Computed values

With r2SCAN+U+rVV10, we obtain for rhombohedral CrRuBr6 in R3 a theoretical smallest valence-to-conduction band separation at the same k-point of 0.50 eV.

Calculations on tetragonal silver tetraiodomercurate with HSE06 yield a theoretical smallest valence-to-conduction band separation at the same k-point of 2.23 eV. Measurements on Ag2HgI4 (I-4) find a band gap of 2.45 eV (nanostructure, diffuse reflectance).

Calculations on monoclinic BeHBO3 in Cc with HSE06 yield a theoretical smallest valence-to-conduction band separation at the same k-point of 8.78 eV.

Calculations on trigonal KY2SbTe2 in P-3m1 with HSE06 yield a theoretical smallest valence-to-conduction band separation at the same k-point of 2.04 eV.

With r2SCAN, we obtain for MnFeSiN3 in Cc a theoretical smallest valence-to-conduction band separation at the same k-point of 0.67 eV.

Calculations on orthorhombic Na2(OH)2·H2O in Amm2 with HSE06 yield a theoretical smallest valence-to-conduction band separation at the same k-point of 5.43 eV.

With HSE06, we obtain for tetragonal KSrBi in P4/nmm a theoretical smallest valence-to-conduction band separation at the same k-point of 1.27 eV.

Calculations on monoclinic LuCu5S4 in C2/c with PBE yield a theoretical smallest valence-to-conduction band separation at the same k-point of 1.05 eV.

Calculations on tetragonal Tl2AuAsSe4 in I-42m with r2SCAN+rVV10 yield a theoretical smallest valence-to-conduction band separation at the same k-point of 0.45 eV.

With r2SCAN+rVV10, we obtain for tetragonal CsHg4Cl5 in I4mm a theoretical smallest valence-to-conduction band separation at the same k-point of 1.44 eV.

With HSE06, we obtain for cubic Ag2PdCl6 in Fm-3m a theoretical smallest valence-to-conduction band separation at the same k-point of 1.78 eV.

With HSE06, we obtain for AlTaO4 in F-43m a theoretical smallest valence-to-conduction band separation at the same k-point of 6.45 eV, a D_calc of 3.20 g/cc and an energy relative to competing phases of 66 meV/atom. Experimentally, AlTaO4 (alumotantite, Pbcn) has a density of 7.47 g/cm³.

Calculations on TlIO4 in I41/a with HSE06 yield a theoretical smallest valence-to-conduction band separation at the same k-point of 3.34 eV.

With HSE06, we obtain for orthorhombic NaMnF5 in Immm a theoretical smallest valence-to-conduction band separation at the same k-point of 3.97 eV and a D_calc of 2.93 g/cc.

With HSE06, we obtain for tetragonal CsCuZn2Se3 in P4_2/mmc a theoretical smallest valence-to-conduction band separation at the same k-point of 1.38 eV.

Calculations on tetragonal ordered Hf0.5Zr0.5O2 in P-4m2 with HSE06 yield a theoretical smallest valence-to-conduction band separation at the same k-point of 6.06 eV, a D_calc of 8.32 g/cc and an energy relative to competing phases of 42 meV/atom.

With HSE06+D3, we obtain for monoclinic sodium bismuth sulfide in C2/c a theoretical smallest valence-to-conduction band separation at the same k-point of 1.30 eV, a D_calc of 5.49 g/cc and an energy relative to competing phases of 15 meV/atom. Experimentally, NaBiS2 (alloy, Fm-3m) has a band gap of 1.4 eV (nanostructure, optical absorption).

With HSE06, we obtain for monoclinic LuYI3Cl3 in C2 a theoretical smallest valence-to-conduction band separation at the same k-point of 4.22 eV.

With HSE06, we obtain for orthorhombic sodium sulfide in Pnma a theoretical smallest valence-to-conduction band separation at the same k-point of 3.28 eV.

Calculations on triclinic CdSi2As2 in P1 with HSE06 yield a theoretical smallest valence-to-conduction band separation at the same k-point of 1.63 eV.

With HSE06, we obtain for orthorhombic lithium hydroxide in Ama2 a theoretical smallest valence-to-conduction band separation at the same k-point of 6.56 eV, a D_calc of 1.71 g/cc and an energy relative to competing phases of 11 meV/atom. As measured, LiOH (P4/nmm) has a density of 1.45 g/cm³ (298 K).

Calculations on trigonal K2FeIO6 in P-31c with r2SCAN yield a theoretical smallest valence-to-conduction band separation at the same k-point of 1.37 eV.

With HSE06, we obtain for orthorhombic RbYbBr3 in Pnma a theoretical smallest valence-to-conduction band separation at the same k-point of 3.06 eV.

Calculations on Cs3Ni(CN)3 in P-62m with HSE06 yield a theoretical smallest valence-to-conduction band separation at the same k-point of 2.47 eV.